When AuCuIn2Si4 in P3m1 is calculated with PET-MAD-S 1.6 (machine-learned potential), the formation energy is 0.30 eV per atom.
We ran HSE12s on PtSn4 in Ccce, #68 (sheared by +0.75% between the [010] and [001] axes) and found that its calculated band gap is 0.00 eV. As measured, unstrained PtSn4 (orthorhombic PtSn4 type, Ccce) has a band gap of 0 eV (metallic, no gap).
We ran MACE-MPA-0 (machine-learned potential) on HfTiAg in I4mm and found that its shear modulus (Hill average) is 45.61 GPa, its Young's modulus (Hill average) is 120.0 GPa, its elastic constant C11 is 189.4 GPa, its elastic constant C12 is 43.48 GPa, its elastic constant C13 is 93.60 GPa and its elastic constant C33 is 133.0 GPa.
When PuSi2 in Cmmm, #65 is calculated with r²SCAN, the formation energy is -0.63 eV per atom.